Benchmark for Yb2Te5O13 (P-1)

Volume. Calculations give 14.75 Å³/atom with r²SCAN+rVV10, 15.25 Å³/atom with DFT (r2SCAN) and 14.9 Å³/atom with r²SCAN+D4. Experiment gives 15.00 Å³/atom (diffraction).